First-principles data

TaCo2Ga (space group No. 225), -2.4% biaxial strain in the (001) plane / DFT-PBEsol / net magnetization: 0.40 Bohr magnetons per atom
Ti3Co2Cu (space group No. 123) / rMS-RPBEl / net magnetization: 0.18 Bohr magnetons per atom
Au2Ni3 (space group No. 139), at 3 GPa / rVV10 / net magnetization: 0.23 Bohr magnetons per atom
Lu2CrAuC (space group No. 123), at 4 GPa / DFT-r2SCAN / net magnetization: 0.49 Bohr magnetons per atom
B20 chromium monogermanide / DFT-PBEsol / net magnetization: 0.37 Bohr magnetons per atom
MnNiO2 (space group Cmmm), at 4 GPa / MN15-L (remark: doubtful) / net magnetization: 1.64 Bohr magnetons per atom
LaFe2Ga2 (space group No. 139) / PBEsol+SOC / net magnetization: 0.71 Bohr magnetons per atom
Hg2Mn2S3Te (space group Pm) / DFT (LDA) / net magnetization: 0.05 Bohr magnetons per atom
L12-ordered Pt3Co / LDA (VWN) / net magnetization: 0.69 Bohr magnetons per atom; vs experiment: saturation moment per atom = 0.61 μB
Fe2SnPb (space group No. 44) / DFT-PBEsol / net magnetization: 0.99 Bohr magnetons per atom
MnRu2Bi (space group No. 71) / DFT-PBEsol / net magnetization: 1.01 Bohr magnetons per atom
IrCo7 (space group No. 225) / DFT-r2SCAN / net magnetization: 1.78 Bohr magnetons per atom
ScRhFeCd (space group No. 119) / DFT (LDA) / net magnetization: 0.45 Bohr magnetons per atom
MoVSe4 (space group No. 187), on the lattice of MoVS4 / DFT-PBEsol / net magnetization: 0.12 Bohr magnetons per atom
Ba2Co3S5 (space group No. 65) / DFT-r2SCAN (remark: not the ground state; doubtful) / net magnetization: 0.61 Bohr magnetons per atom
Sc2CoIn (space group No. 123), -1.5% biaxial strain in the (100) plane, other dimensions held / DFT-HSE06 / net magnetization: 0.29 Bohr magnetons per atom